{"formula": "ZrNiAs", "sg": "P6_3/mmc, No. 194", "xc": "GGA-PBEsol", "D_calc [g/cm3]": 7.967, "average nearest-neighbor distance ⟨d_NN⟩ [Å]": 2.447, "unit-cell edge length a [Å]": 3.869, "cell parameter along the c axis [Å]": 7.229, "⟨d⟩ from the Zr site to its 12 NNs [Å]": 2.873}
{"formula": "Hf2Au2CuZnAl2", "sg": "P-4m2, No. 115", "xc": "GAM", "formation energy from the elements [eV/atom]": -0.15}
{"formula": "MoNbCu3Al3", "sg": "P4mm, No. 99", "xc": "PET-OMAD-S (machine-learned potential)", "lowest ω_opt(Γ) (< 0 if imaginary) [cm⁻¹]": 94.14}
{"formula": "KRb3Pt2H4", "sg": "P-4m2", "case": "-0.8% uniaxial strain along [100]", "xc": "ωB97X", "computed min. direct gap [eV]": 6.853}
{"formula": "alpha-germanium telluride", "sg": "R3m, No. 160", "xc": "GGA-PBEsol", "Hill shear modulus [GPa]": 34.16, "Young's modulus (Voigt–Reuss–Hill average) [GPa]": 81.83, "C11 [GPa]": 108.9, "C12 [GPa]": 18.16, "C13 [GPa]": 26.61, "C33 [GPa]": 58.43, "measured": "shear modulus 23.4 GPa (ultrasonic pulse-echo time of flight), Young's modulus 50.9 GPa (resonant ultrasound spectroscopy at room temperature)"}
{"formula": "CaGa2Sb2O7", "sg": "R32", "xc": "PBEsol+D3(BJ)", "remark": "doubtful: it includes the strain energy of another functional's geometry", "formation energy from the elements [eV/atom]": -1.92}
{"formula": "silicon (Si)", "sg": "Ia-3, No. 206", "case": "(111) plane strained biaxially by -0.5%", "xc": "PET-MAD-S 1.6 (machine-learned potential)", "E(ε) − E(0) [meV per atom]": 0.505, "⟨σ_∥⟩ (tension positive) [GPa]": -0.917}
{"formula": "Cu3In", "sg": "I4/mmm, No. 139", "xc": "GGA-PBEsol", "formation energy from the elements [eV/atom]": 0.02}
{"formula": "CsRbInGaO4", "sg": "I-4, No. 82", "xc": "DD-r2SCANH+SOC", "computed bandgap [eV]": 5.40}
{"formula": "Ag2La3In", "sg": "P4/mmm, No. 123", "xc": "GGA-PBEsol", "formation energy from the elements [eV/atom]": -0.33}
{"formula": "MgRuIrGa", "sg": "F-43m", "xc": "r²SCAN", "formation energy from the elements [eV/atom]": -0.30}
{"formula": "Ti3VMo2Ru2N4", "sg": "C2", "xc": "PET-MAD-S 1.6 (machine-learned potential)", "Hill shear modulus [GPa]": 94.54, "Young's modulus (Voigt–Reuss–Hill average) [GPa]": 246.6, "highest phonon frequency at q = 0 for the cell used in the calculation [cm⁻¹]": 661.2, "E_mix (ref. Ti2MoRuN2 and V2MoRuN2, both Imm2) [meV per atom]": 6.492, "ν (Hill average)": 0.304, "longitudinal wave speed c_L in a polycrystal [km s⁻¹]": 6.596}